- strontium nickel fluoride SrNi<sub>2</sub>F<sub>6</sub> [P-31m, No. 162], (11-20)-oriented surface, 7.8 Å film: DFT (r2SCAN) net magnetic moment μ 0.44 Bohr magnetons per atom
- Mg<sub>3</sub>Nb<sub>2</sub>O<sub>7</sub>F [Cm, No. 8], middle pair: PET-OMat-S+D3(BJ) (machine-learned potential) (remark: doubtful: the cells may differ in a second way, such as a distortion that only some of them made, so their differences needn't come from the stated change) pair interaction energy E<sub>int</sub> (negative values indicate attraction) -0.171 eV
- rubidium magnesium iron hydride Rb<sub>2</sub>MgFeH<sub>6</sub> [P-3m1, No. 164]: hybrid DFT (HSE06) computed bandgap energy 3.72 eV
- InGa<sub>3</sub>P<sub>3</sub>As [Pm, No. 6]: hybrid DFT (HSE06) Voigt–Reuss–Hill shear modulus 47.54 GPa, Hill Young's modulus E<sub>H</sub> 117.6 GPa, ν (Hill average) 0.237, Vickers hardness (empirical model) 7.179 GPa, v<sub>L</sub> (polycrystal) 5.479 km/s, shear sound speed (polycrystalline) 3.217 km/s
- Cu2CdSiSe4 [Pmn21], Bi substituting for Cd, 1 in 4: DFT (r2SCAN) total magnetization of the cell 1 Bohr magnetons, maximum atom-resolved spin moment 0.339 Bohr magnetons
- calcium iridium indium nitride Ca<sub>2</sub>IrInN [P4/mmm, No. 123], manganese substitutional on iridium (MnIr), 1 in 6: DFT-PBEsol substitution energy 0.12 eV
- Mg3ZnO4 [P4/nmm]: HISS computed minimum direct energy gap 6.487 eV
- orthorhombic Mo3 Re1 S6 Se2 [Imm2], Ta_Mo center (next to 6 S), 1 in 6: DFT (LDA) (remark: doubtful: it includes the strain energy of another functional's geometry) substitution energy -1.91 eV
- L12 VCo<sub>3</sub>, hafnium substitutional on vanadium (Hf<sub>V</sub>), 12.5% Hf: mBEEF N(E) within ~0.4 eV of E<sub>F</sub> 0.692 states/eV per atom
- rock-salt ScS [Fm-3m, No. 225], germanium substitutional on scandium (GeSc), 1 in 16: DFT-PBEsol substitution energy 4.01 eV
- Sn4SeS4 [I4/m]: PBEsol+D3(BJ) (remark: doubtful: it includes the strain energy of another functional's geometry) ΔE<sub>f</sub> -0.52 eV per atom
- Nb-Au compound Nb<sub>3</sub>Au [Pm-3n, No. 223], calcium substitutional on niobium (CaNb), 1 in 24: PET-MAD-S 1.6 (machine-learned potential) substitution energy 1.05 eV
- In<sub>4</sub>Se<sub>3</sub>S [Pm, No. 6], neutral selenium monovacancy (VSe) (site 1 of 3), 32-atom cell: HSE06+D3(BJ) computed max. energy gap near E<sub>F</sub> 1.262 eV, computed energy of the lowest unoccupied state relative to the highest occupied state 1.262 eV
- Zr-Ta-W compound ZrTaW<sub>4</sub> [P6<sub>3</sub>mc, No. 186]: hybrid DFT (HSE06) cell volume per atom 17.9 Å^3/atom
- Si<sub>6</sub>C [R3m, No. 160], sulfur substitutional on carbon (SC) (site 1 of 2), 1 in 8: DFT (r2SCAN) N(E) within ~0.4 eV of E<sub>F</sub> 0.049 states/eV per atom
- scandium rhodium copper silicide ScRhCuSi<sub>2</sub> [I-4m2, No. 119], neutral copper on the rhodium site (CuRh), 25-atom cell, from the pure elements: SevenNet-0 (machine-learned potential) defect formation energy 1.30 eV
- La-Sc-Al compound LaSc<sub>3</sub>Al<sub>8</sub> [P3m1, No. 156], neutral scandium monovacancy (VSc) (next to 12 Al, 1 La and 3 Sc), 36-atom cell: DFT-PBEsol N(E) within ~0.4 eV of E<sub>F</sub> 0.587 states/eV per atom
- Ge<sub>9</sub>Si [I-4, No. 82], neutral germanium on the silicon site (GeSi), 40-atom cell: HISS (remark: doubtful: the k-mesh, or the interpolation on it, may be too coarse) computed max. energy gap near E<sub>F</sub> 1.359 eV, computed energy of the lowest unoccupied state relative to the highest occupied state 1.359 eV
- Sc4GeS3 [I4/mmm], (100) surface, 5.2 Å film: DFT-PBEsol (remark: doubtful) work function φ 3.53 eV
- Fe-Ir compound FeIr<sub>5</sub> [P4/mmm, No. 123], manganese substitutional on iron (MnFe), 1 in 8: DFT (r2SCAN) substitution energy -0.65 eV
- TaV5W6 [Immm]: TM N(E) within ~0.4 eV of E<sub>F</sub> 0.872 states/eV per atom
- Ti-Cr-Mn-Al compound TiCrMnAl [F-43m, No. 216]: rMS-RPBEl (remark: doubtful) net magnetic moment μ 0.98 Bohr magnetons per atom
- rutile-type SiO<sub>2</sub>: DFT-PBEsol cell volume per atom 7.9 Å^3/atom [measured: volume = 7.77 Å³/atom (diffraction)]
- niobium germanide NbGe<sub>2</sub> [P3<sub>2</sub>12, No. 153], tungsten substitutional on niobium (WNb), 1 in 9: DFT-PBEsol substitution energy 1.38 eV